Relaxed structures from a DFT study of SiGe (F-43m) with Se on 3.12% of the Ge sites (7.3×10²⁰ cm⁻³); ordered alloy, periodic array of neutral dopants, at the undoped r2SCAN lattice

They can include metastable forms, forms that only their symmetry keeps from distorting, and reference structures, such as a clean host or a free molecule. Many lattices were held, and may come from another functional.

A doped cell (31 Ge, 1 Se and 32 Si atoms), relaxed in r2SCAN on the undoped crystal's lattice:
64
Lattice="11.0936 0 0 0 11.0936 0 0 0 11.0936" pbc="T T T"
Se 0 0 0
Ge 5.547 0 0
Ge 8.306 2.787 0.013
Ge 0 5.547 0
Ge 5.547 5.547 0
Ge 2.787 8.306 0.013
Si 6.927 1.388 1.388
Si 4.163 4.163 1.388
Si 9.705 4.166 1.388
Si 1.388 6.927 1.388
Si 6.931 6.931 1.388
Si 4.166 9.705 1.388
Si 1.474 1.474 1.474
Si 9.619 9.619 1.474
Ge 8.306 0.013 2.787
Ge 5.544 2.775 2.775
Ge 11.081 2.787 2.787
Ge 2.775 5.544 2.775
Ge 8.319 5.55 2.775
Ge 0.013 8.306 2.787
Ge 5.55 8.319 2.775
Ge 2.787 11.081 2.787
Si 4.163 1.388 4.163
Si 9.705 1.388 4.166
Si 1.388 4.163 4.163
Si 6.933 4.16 4.16
Si 4.16 6.933 4.16
Si 9.706 6.931 4.163
Si 1.388 9.705 4.166
Si 6.931 9.706 4.163
Ge 0 0 5.547
Ge 5.547 0 5.547
Ge 2.775 2.775 5.544
Ge 8.319 2.775 5.55
Ge 0 5.547 5.547
Ge 5.547 5.547 5.547
Ge 2.775 8.319 5.55
Ge 8.319 8.319 5.544
Si 1.388 1.388 6.927
Si 6.931 1.388 6.931
Si 4.16 4.16 6.933
Si 9.706 4.163 6.931
Si 1.388 6.931 6.931
Si 6.933 6.933 6.933
Si 4.163 9.706 6.931
Si 9.705 9.705 6.927
Ge 2.787 0.013 8.306
Ge 0.013 2.787 8.306
Ge 5.55 2.775 8.319
Ge 2.775 5.55 8.319
Ge 8.319 5.544 8.319
Ge 5.544 8.319 8.319
Ge 11.081 8.306 8.306
Ge 8.306 11.081 8.306
Si 9.619 1.474 9.619
Si 1.474 9.619 9.619
Si 4.166 1.388 9.705
Si 1.388 4.166 9.705
Si 6.931 4.163 9.706
Si 4.163 6.931 9.706
Si 9.705 6.927 9.705
Si 6.927 9.705 9.705
Ge 2.787 2.787 11.081
Ge 8.306 8.306 11.081
